First-principles data

[DFT (r2SCAN)] YScS2 [R-3m]: shear modulus of elasticity = 51 GPa, elastic modulus = 132 GPa
[DFT (r2SCAN)] (001) Fe7Co4Ga surface [P4/mmm]: γ_surf = 2.48 J/m²
[r²SCAN+rVV10] La3SbO [Pm-3m]: theoretical density = 7.33 g/cm³, energy relative to competing phases = 104 meV/atom, cohesive energy = 5.47 eV/atom, density of states at the Fermi level = 0.97 per eV per atom
[DFT (r2SCAN)] HfTa5C5 [C2/m]: E_form = -0.76 eV/atom
[DFT-LDA] Nb3AlC2 [P63/mmc]: cell volume per atom = 13.0 Å³/atom
[the study of adsorption in HSE06 (starting from r²SCAN's structures)] (112) ordered Ga0.5Al0.5P surface [P-4m2]: HSE06 adsorption energy of CO = -0.54 eV
[DFT (r2SCAN)] (112) MnGaGe surface [P4/nmm]: γ_surf = 1.06 J/m²
[r²SCAN+rVV10] (110) Ag2BeGeSe4 surface [I-42m] (remark: perhaps lowered by a distortion): γ_surf = 0.53 J/m²
[RPBE] BaPd5As2 [Immm] (remark: −0.26 eV on another face): DFT (RPBE) adsorption energy for H* = -0.59 eV
[DFT (r2SCAN)] BaPd2GeAs [I4mm]: E_form = -0.77 eV/atom
[DFT (r2SCAN)] LiHfGe [I4/mmm]: magnetization M = 0.00 μB per atom
[r²SCAN+rVV10] Ca3PbSe4 [Pmmm]: cell volume per atom = 26.7 Å³/atom
[DFT (r2SCAN)] Sc2Pd3Ga [P-3m1], (10-14) surface: γ_surf = 1.23 J/m²
[r²SCANh] Lu12Sb3PO28 [C2/m]: calculated Eg (with SOC) = 4.55 eV, theoretical density = 9.12 g/cm³, energy relative to competing phases = 54 meV/atom
[r²SCAN+rVV10] ThCu2 [P6/mmm]: cell volume per atom = 18.9 Å³/atom [experiment: volume = 19.02 Å³/atom (diffraction)]
[r²SCAN+rVV10] InTe2 [C2/m]: cell volume per atom = 32.6 Å³/atom